{"compound": "Ru2LaMgGe2", "space_group": "P4mm", "method": "rev-vdW-DF2", "volume [Å³ per atom]": 19.9}
{"compound": "TaMg5O6", "space_group": "C2/m", "method": "DFT (PBEsol)", "remark": "doubtful: a missing or small moment may come from starting with too little spin, or none", "volume [Å³ per atom]": 9.8}
{"compound": "SnSi2Ge", "space_group": "Cm", "method": "HSE06 hybrid DFT", "volume [Å³ per atom]": 24.1}
{"compound": "LaY3O4Br2I2", "space_group": "I4mm", "method": "HSE06+D3(BJ)", "volume [Å³ per atom]": 21.3}
{"compound": "Zn3CdBe3Te7", "space_group": "R3m", "method": "DFT (PBEsol)", "volume [Å³ per atom]": 26.2}
{"compound": "MgCaBa", "space_group": "I4mm", "system": "(110) plane strained biaxially by +1%", "method": "r2SCAN+D3(BJ)-ATM", "volume [Å³ per atom]": 42.0}
{"compound": "MnP-type PtSi", "system": "(100) plane strained biaxially by +3%", "method": "HISS", "volume [Å³ per atom]": 15.3, "measured": "unstrained PtSi (Pnma): volume 14.79 Å³/atom (diffraction)"}
{"compound": "full-Heusler AlFeCo2", "system": "uniaxial [111] strain of -0.75%", "method": "HSE06 hybrid DFT", "volume [Å³ per atom]": 11.4}
{"compound": "Cd2BaO3", "space_group": "P-3m1", "method": "r2SCAN meta-GGA", "volume [Å³ per atom]": 15.4}
{"compound": "CdCa4Ba", "space_group": "P4/mmm", "method": "r2SCAN+D3(BJ)+SOC", "volume [Å³ per atom]": 40.1}
{"compound": "Zn3PbTeSSe2", "space_group": "Cm", "method": "PBEsol+D3(BJ)", "volume [Å³ per atom]": 24.0}
{"compound": "CoNiSe2", "space_group": "R-3m", "method": "MS-PBEl", "volume [Å³ per atom]": 18.2}
{"compound": "Nb2Ta", "space_group": "C2/m", "system": "+1% uniaxial strain along [100]", "method": "MS1", "volume [Å³ per atom]": 17.8}
{"compound": "Co2SrGe2", "space_group": "I4/mmm", "method": "DFT (PBEsol)", "volume [Å³ per atom]": 16.9}
{"compound": "BiSF", "space_group": "P63mc", "method": "SevenNet-l3i5+D3(BJ) (machine-learned potential)", "volume [Å³ per atom]": 21.3}
{"compound": "Mg5SrAs4", "space_group": "P-3m1", "method": "DFT (PBEsol)", "volume [Å³ per atom]": 22.8}
{"compound": "RuTaAs", "space_group": "F-43m", "method": "DFT-LDA", "volume [Å³ per atom]": 16.8}
{"compound": "Hg7Se6Te", "space_group": "R3m", "method": "MACE-MPA-0 (machine-learned potential)", "volume [Å³ per atom]": 32.0}
{"compound": "roquesite (InCuS2)", "system": "(001) plane strained biaxially by +1.5%", "method": "PET-MAD-S 1.6 (machine-learned potential)", "volume [Å³ per atom]": 21.4, "measured": "unstrained InCuS2 (I-42d): volume 21.20 Å³/atom (diffraction)"}
{"compound": "IrRuSrSe6", "space_group": "P312", "method": "DFT-LDA", "volume [Å³ per atom]": 22.0}
{"compound": "AlCu2Pt", "space_group": "I-4m2", "method": "MACE-MPA-0 (machine-learned potential)", "volume [Å³ per atom]": 13.3}
{"compound": "Cd5STe4", "space_group": "R3m", "method": "PET-MAD-S 1.6 (machine-learned potential)", "volume [Å³ per atom]": 33.1}
{"compound": "Pb3CaF8", "space_group": "Pm-3m", "method": "PET-MAD-S 1.6 (machine-learned potential)", "volume [Å³ per atom]": 16.4}
{"compound": "Ni2HfB2", "space_group": "I4/mmm", "method": "rVV10", "volume [Å³ per atom]": 10.4}